First-principles data

With DFT (PBEsol), we obtain for BaIn2O4 (space group P21/m, No. 11) (-1.6% biaxial strain in the (100) plane) an electron effective mass of 0.33 m_e.
With r2SCAN meta-GGA, we obtain for SrMnZnAs (space group P4/nmm, No. 129) a magnetization M of 0.55 μB per atom.
Calculations on BeCN2 (space group I-42d, No. 122) (-0.75% biaxial strain in the (001) plane) with mBEEF yield an electron effective mass of 0.93 m_e.
With DFT (PBEsol), we obtain for CsKWBr6 (space group F-43m, No. 216) a min. optical phonon freq. at Γ (imag. as negative) of 27.10 cm⁻¹.
With DFT (PBEsol), we obtain for Fe2Ge4SeTe5 (space group C2/m) an average Fe-site bond length (6 nearest neighbors) of 2.694 Å.
Calculations on Sr4TeSe3 (space group I4/mmm, No. 139) with DFT-LDA yield a calculated bandgap of 2.21 eV.
Calculations on FeCoAl (space group I4mm, No. 107) with WC yield a magnetization M of 1.04 μB per atom.
Calculations on RhPd3 (space group Pmmn, No. 59) with DFT-LDA yield a DOS near E_F (about ±0.2 eV) of 2.220 states/eV per atom, a spin polarization near the Fermi level of -1.36 % and a maximum local spin moment of 0.420 μB.
Calculations on ZrTiVS6 (space group Cm, No. 8) with HSE06+D3(BJ) yield a magnetization M of 0.11 μB per atom.
With RPA@PBEsol, we obtain for TaRuCoAl (space group Pmmm, No. 47) (remark: doubtful: it includes the strain energy of another functional's geometry) a formation energy from the elements of -0.43 eV per atom.
Calculations on Pt3AgSi6 (space group R-3m) with r2SCAN meta-GGA yield a DOS near E_F (about ±0.2 eV) of 0.175 states/eV per atom.
Calculations on TiNi5Cu10 (space group Cmmm, No. 65) with r2SCAN meta-GGA yield a formation energy from the elements of 0.01 eV per atom.
Calculations on Al6P4SbAs (space group C222, No. 21) with HSE06 hybrid DFT yield a calculated direct gap E_g,dir of 1.807 eV and a reciprocal of the direction-averaged inverse hole effective mass of 0.308 m_e.
With HSE06 hybrid DFT, we obtain for MnNi3Pt (space group I4mm) (on the lattice of MnNi3Co) a magnetization M of 1.31 μB per atom.
Calculations on HgCd3STe3 (space group R3m, No. 160) with r2SCAN meta-GGA yield a formation energy from the elements of -0.49 eV per atom.
With vdW-DF-cx, we obtain for TlNa4Cl5 (space group Immm, No. 71) a G_VRH of 12.35 GPa, an isotropic Young's modulus in the Voigt–Reuss–Hill (VRH) scheme of 31.58 GPa, a Poisson's ratio (Hill) of 0.278, a longitudinal wave speed c_L in a polycrystal of 3.589 km/s and an aggregate shear-wave velocity V_S of 1.990 km/s.
With HSE06 hybrid DFT, we obtain for MgGa6Al (space group P4/mmm) (remark: without LO-TO splitting) a top zone-centre optical mode of 227 cm⁻¹.
Calculations on ZnSe (space group P42/mnm) with DFT (PBEsol) yield an elastic stiffness constant C33 of 114.0 GPa, an elastic stiffness constant C44 of 21.50 GPa, a Poisson's ratio (Hill) of 0.352, a longitudinal wave speed c_L in a polycrystal of 4.107 km/s, an aggregate shear-wave velocity V_S of 1.963 km/s and a θ_D from the mean sound velocity of 229.1 K. When ZnSe (F-43m) is measured, the longitudinal speed of sound is 4.27 km/s (298 K), the transverse speed of sound is 2.46 km/s and the Debye temperature is 276 K (calorimetric, T→0 limit from published cryogenic heat capacities). When ZnSe (zinc blende, F-43m) is measured, the Poisson's ratio is 0.28.
Calculations on Ga5NAs2Sb2 (space group R3m, No. 160) with r2SCAN meta-GGA yield a DOS near E_F (about ±0.2 eV) of 0.116 states/eV per atom.
Calculations on Nb2WMo (space group Fm-3m) with HSE06 hybrid DFT yield a calculated bandgap of 0.00 eV.
With HSE06+D3, we obtain for C4H6Cl10Ge4 (space group P-1, No. 2) (-1% uniaxial strain along [010]) a calculated bandgap of 5.35 eV.
Calculations on C6H8N10O10 (space group P-1, No. 2) with mBJ yield a calculated direct gap E_g,dir of 3.049 eV.
With r2SCAN meta-GGA, we obtain for MoWCoAl6 (space group P2, No. 3) an average volume per atom of 14.4 A^3/atom.
Calculations on Pt4Rh (space group I4/m, No. 87) (on the lattice of Co4Rh) with r2SCAN meta-GGA yield a DOS near E_F (about ±0.2 eV) of 1.225 states/eV per atom.
With r2SCAN meta-GGA, we obtain for Ta2In2C (space group R-3m) a D_calc of 11.49 g/cm^3, a ⟨d_NN⟩ of 2.442 Å, a cell length a of 3.174 Å, a c-axis lattice parameter of 29.98 Å and an average Ta-site bond length (3 nearest neighbors) of 2.190 Å.
With DFT (PBEsol), we obtain for NaTiPO5 (space group C2/c, No. 15) (on the lattice of NaZrPO5) a calculated direct gap E_g,dir of 2.525 eV.
With HSE06 hybrid DFT, we obtain for Rb2ZnGeSe4 (space group P42/mcm, No. 132) a calculated bandgap of 1.06 eV.
Calculations on Mg2Ni10As3P (space group C2, No. 5) (+3% biaxial strain in the (010) plane, other dimensions held) with WC yield a calculated bandgap of 0.00 eV.
Calculations on IBr3 (space group P-1, No. 2) (at 4 GPa) with DFT-LDA yield a reciprocal of the direction-averaged inverse hole effective mass of 1.657 m_e.
Calculations on Fe2CrCSn (space group P4/mmm, No. 123) (-2% biaxial strain in the (001) plane) with DFT (PBEsol) yield a magnetization M of 0.45 μB per atom.
Calculations on AgLi2IrH6 (space group P-3m1) (+1% biaxial strain in the (0001) plane) with HSE06 hybrid DFT yield a calculated direct gap E_g,dir of 3.869 eV.
With vdW-DF-C09, we obtain for Ni3Ir (space group Immm, No. 71) a calculated bandgap of 0.00 eV.